Zn4CdSeTe4 [Imm2] was studied in HSE06, where its unit-cell edge length a equals 4.348 Å, its lattice parameter b equals 21.64 Å, its unit-cell parameter c equals 6.152 Å, its calculated density equals 5.526 g/cm³, its average nearest-neighbor distance ⟨d_NN⟩ equals 2.605 Å and its separation of the closest pair of atoms equals 2.480 Å. Sb_W (site 1 of 2) in W4TaN5 [Cm] (1 in 12) was studied in r²SCAN, where its DOS near E_F (about ±0.4 eV) equals 0.218 states/eV per atom. Within HSE06+D3(BJ), ICl [Cm] is found to have a theoretical width of the largest electronic gap close to E_F of 2.876 eV and a theoretical E_LUMO − E_HOMO of 2.876 eV. Within r2SCAN-L, a neutral Se vacancy in SnSSe [P63mc] (24-atom cell) is found to have a theoretical width of the largest electronic gap close to E_F of 0.459 eV and a theoretical E_LUMO − E_HOMO of 0.459 eV. When SnSSe (alloy, P-3m1) is measured, the band gap is 1.59 eV (nanostructure, diffuse reflectance). Cr_B in AgBC4N4 [P-43m] (1 in 4) was studied in PBEsol, where its energy of substitution equals 3.86 eV. Nb2BiYO8 [I-4] was studied in r²SCAN, where its atomic volume equals 12.9 Å³/atom. Ir substituting for Pt (next to 1 Al, 7 Ni and 4 Pt) in Pt6Ni5Al [C2/m] (16.7% Ir) was studied in AM05, where its DOS near E_F (about ±0.4 eV) equals 1.440 states/eV per atom, its spin polarization around the Fermi energy equals -15.64 %, its net spin magnetisation per cell equals 2.518 μB and its maximum local spin moment equals 0.523 μB. Pt substituting for Rh (9-fold site) in YRh4Ga6 [P-6m2] (1 in 12) was studied in PBEsol, where its energy of substitution equals -0.29 eV. Within r²SCAN, Pb5SSe2Te2 [Immm] is found to have a theoretical width of the largest electronic gap close to E_F of 0.607 eV and a theoretical E_LUMO − E_HOMO of 0.607 eV. As_O (site 4 of 4) in Ga4SrO7 [C2/c] (1 in 14) was studied in r²SCAN, where its theoretical width of the largest electronic gap close to E_F equals 0.817 eV and its theoretical E_LUMO − E_HOMO equals 0.817 eV. the (100) Co2BaGe2 surface [I4/mmm] (9.9 Å film) was studied in PBEsol, where its average nearest-neighbor distance ⟨d_NN⟩ equals 2.462 Å, its geometric slab thickness excluding atomic radii equals 8.360 Å and its separation of the closest pair of atoms equals 2.195 Å. Neutral Co_Mo in AlCo2Mo [Fm-3m] (32-atom cell) was studied in BEEF-vdW, where its DOS near E_F (about ±0.4 eV) equals 0.749 states/eV per atom, its spin polarization around the Fermi energy equals 22.26 %, its net spin magnetisation per cell equals 22.78 μB and its maximum local spin moment equals 1.661 μB.